First-principles data

crystal  symmetry  system  functional  calculated E_g (direct) [eV]  experiment
Cd4SSeTe2  Pm, #6  under 0.5 GPa  HSE06@PBE  1.039  -
LiInSeTe  I212121, #24  ε_biax = +0.75% in the (001) plane  HSE06@PBE  2.134  -
GaAlO3  R32, #155  ε_biax = +2% in the (0001) plane  r2SCAN+D4  4.461  GaAlO3 (alloy, R-3c): band gap = 6.45 eV (film, XPS energy-loss onset)
4H-zinc(II) sulfide  P63mc, #186  -  HSE06@PBE  3.197  band gap = 3.85 eV (4H)
h-boron nitride  -  -  rev-vdW-DF2  3.517  BN (hexagonal (h-BN), P63/mmc): smallest direct gap = 6.4 eV (film, 300 K, photocurrent spectroscopy)
TiGeO4  P-4m2, #115  -  MS2  2.290  -
InGa3O6  Cm, #8  -  HSE06@PBE  2.886  In0.5Ga1.5O3 (alloy, monoclinic beta-Ga2O3 type (dominant), C2/m): band gap = 4.55 eV (film)
Pb2SnTiO6  P4mm  started as P4mm  HSE06  3.494  -
Bi3SbTe6  -  nanosheet, uniaxial ε = +0.5% along the shortest lattice translation  rev-vdW-DF2  1.228  -
Cs2PbZnBr6  Pmm2, #25  under 3 GPa  HSE06@PBE  2.711  -
Ti5SiN8  I-4, #82  uniaxially strained by +2% along [100]  HSEsol  2.221  -
Cu3AgBr4  P-43m, #215  ε_biax = +1% in the (001) plane  GLLB-SC  2.037  -